Computed values

Formula, Symmetry, Case, Functional, Remark, Result, experiment
Co2ZrWO8, Amm2, -, DFT (PBEsol), not the ground state; doubtful: it includes the strain energy of another functional's geometry, E_form -1.68 eV per atom, -
GaInN2, #216, -, vdW-DF-C09, doubtful: it includes the strain energy of another functional's geometry, E − E(R3m ordering) 0.339 meV/atom, -
AuMnSb, #119, -, AM05, -, mean density of states in a window of roughly ±0.4 eV centred on E_F 0.264 states/eV per atom; largest local magnetic moment (spin contribution) 4.222 μB, AuMnSb (F-43m): ordered moment = 4.2 μB (for Mn)
NaLaRu2O6, Imm2, -, MACE-MPA-0 (machine-learned potential), without LO-TO splitting, highest-frequency Γ mode without LO–TO splitting 584 cm^-1, -
Fe2MnNi3, #123, -, MEAM (force field), -, bulk modulus K 173 GPa, -
CuMgO2, -, two-dimensional (2D) nanosheet, DFT (PBE), -, work function Φ 5.15 eV, -
RbLaHfZrO6, Cm, +4.5% shear strain between [010] and [001], DFT (PBE), doubtful, electron band mass 0.78 mₑ, -
GeO4Si, #82, -, rigid-ion Morse (force field), doubtful, single-crystal elastic constant C44 62.72 GPa; Hill-averaged Poisson ratio 0.350; longitudinal wave speed c_L in a polycrystal 8.585 km s⁻¹; transverse wave speed c_T in a polycrystalline solid 4.124 km s⁻¹; Debye temperature from elastic wave velocities 518.5 K, -